Simulation summary

| crystal | space group | experiment | functional | average volume per atom [A^3/atom] |
|---|---|---|---|---|
| zinc-blende cadmium selenide | #216 | CdSe (P63mc): volume = 28.05 Å³/atom (diffraction) | r2SCAN meta-GGA | 29 |
| Mo (molybdenum) | - | volume = 15.59 Å³/atom (diffraction) | EAM (force field) | 16 |